Calculated properties

Compound; Symmetry; Case; Functional; Remark; Result; observed
PtPdSi; P4/nmm; -; GGA-PBEsol; without LO-TO splitting; top zone-centre optical mode 470 1/cm; -
Ca2SnF8; C2/m; +2.25% shear strain between [010] and [001]; GGA-PBEsol; -; "lowest q = 0 optical phonon frequency ν_opt (minus sign if imaginary) 101.9 1/cm; mean clamped-ion dielectric constant 2.299; orientationally averaged refractive index in the long-wavelength limit 1.516"; -
LaGa2Ge2; P-3m1; -; r2SCAN+SOC; -; D(E) averaged from about 0.2 eV below to about 0.2 eV above E_F 0.353 states/eV per atom; -
MoN2; P6_3/mmc; at 2.5 GPa; DD-RSH-CAM; -; calculated E_g^dir 1.483 eV; -
Gd3Cu2AgO6; C2/m; -; HSE06; -; "isotropic shear modulus μ (Hill approximation) 33.76 GPa; Young's modulus E in the Hill approximation 92.30 GPa; highest Gamma-point phonon wavenumber of the calculated cell 640.6 1/cm; maximum atom-resolved spin moment 6.930 μB; GdCuO2–GdAgO2 mixing energy (R-3m endmembers as reference) 11.76 meV per atom; Poisson's ratio (Voigt–Reuss–Hill average) 0.367"; -
ZnTe; R3m; -; GGA-PBEsol; doubtful; "mean clamped-ion dielectric constant 8.912; orientationally averaged refractive index in the long-wavelength limit 2.985"; "ZnTe (cubic, point group -43m, F-43m): refractive index = 3.06 (single crystal, at 589 nm); ZnTe (zincblende, F-43m): electronic permittivity = 7.3"
GaGe5; P-6m2; -; GGA-PBEsol; -; volume per atom 18.2 Å³ per atom; -
TiSe2; Pbcn; -2.4% biaxial strain in the (001) plane; r²SCAN; -; "lattice constant a 5.590 Å; b lattice parameter 7.205 Å; cell parameter along the c axis 6.361 Å; mass density 5.336 g/cc; mean nearest-neighbour (NN) spacing 2.456 Å; shortest Ti–neighbor distance in the first coordination shell 2.456 Å"; unstrained TiSe2 (hexagonal, P-3m1): density = 5.26 g/cm³
full-Heusler LiRhGa2; -; -; r²SCAN; doubtful: two programs disagree under PBEsol; electrical resistivity at 300 K 16.8 μΩ cm; -
MgCN2; I-42d; -; LDA; doubtful: it includes the strain energy of another functional's geometry; energy per atom referenced to the P63/mmc structure 114.4 meV per atom; -
AgInSe2; R-3m; +1.5% uniaxial strain along [1-100], other dimensions held; r²SCAN; without LO-TO splitting; top zone-centre optical mode 172 1/cm; unstrained AgInSe2 (I-42d): highest zone-centre phonon = 219 cm⁻¹ (single crystal, polarised far-infrared reflectivity at room temperature)
In4PAs2Sb; I-42m; -; GGA-PBEsol; -; bulk modulus B 54 GPa; -